{"compound": "LiCr3O6", "space_group": "P2, No. 3", "method": "PBE+U", "cell length a [Å]": 5.160, "b lattice parameter [Å]": 8.695, "c lattice constant [Å]": 5.308, "∠(a, c) of the conventional cell [°]": 109.7}
{"compound": "Li7Ni9Sb8", "space_group": "Fm-3m, No. 225", "method": "DFT-PBE", "cell length a [Å]": 11.56}
{"compound": "ZrGeSi2O8", "space_group": "I-4, No. 82", "method": "DFT-PBEsol", "cell length a [Å]": 4.581, "c lattice constant [Å]": 10.75, "calculated density [g/cc]": 5.122, "nearest-neighbor distance averaged over all atoms [Å]": 1.722}
{"compound": "MgSnO2", "space_group": "Pm, No. 6", "system": "at 7.5 GPa", "method": "PBE+D3(BJ)", "cell length a [Å]": 4.696, "b lattice parameter [Å]": 3.321, "c lattice constant [Å]": 10.71, "calculated density [g/cc]": 5.239, "nearest-neighbor distance averaged over all atoms [Å]": 2.012, "shortest O–X distance (X in the first shell) [Å]": 1.952}
{"compound": "WMn", "space_group": "P4/mmm, No. 123", "method": "DFT-PBEsol", "cell length a [Å]": 2.984, "c lattice constant [Å]": 2.956, "calculated density [g/cc]": 15.06, "nearest-neighbor distance averaged over all atoms [Å]": 2.576}
{"compound": "hexagonal delafossite ScCuO2", "method": "DFT-PBE", "cell length a [Å]": 3.249, "c lattice constant [Å]": 11.46, "calculated density [g/cc]": 4.452, "nearest-neighbor distance averaged over all atoms [Å]": 1.917, "shortest Sc–X distance (X in the first shell) [Å]": 2.136, "longest Sc–X distance (X = first-shell neighbor) [Å]": 2.136, "measured": "a = 3.217, c = 11.405 Å (200 K, diffraction)"}
{"compound": "NbW2Mo2", "space_group": "Fmmm, No. 69", "method": "DFT-PBE", "cell length a [Å]": 3.192, "b lattice parameter [Å]": 4.518, "c lattice constant [Å]": 22.66, "calculated density [g/cc]": 13.26, "nearest-neighbor distance averaged over all atoms [Å]": 2.741, "shortest W–X distance (X in the first shell) [Å]": 2.734}
{"compound": "LiAg2", "space_group": "P-62m, No. 189", "system": "-2.4% uniaxial strain along [1-100]", "method": "DFT-PBE", "cell length a [Å]": 7.645, "c lattice constant [Å]": 2.890, "calculated density [g/cc]": 7.458, "nearest-neighbor distance averaged over all atoms [Å]": 2.693, "shortest Ag–X distance (X in the first shell) [Å]": 2.653, "longest Ag–X distance (X = first-shell neighbor) [Å]": 2.987}